Computed values

Crystal & Symmetry & Functional & Volume [A^3/atom] & experiment \\
\hline
Gd2Ge2O7 & Fd-3m & r2SCAN meta-GGA & 11.4 & Gd2Ge2O7 (P1): volume = 13.02 Å³/atom (diffraction) \\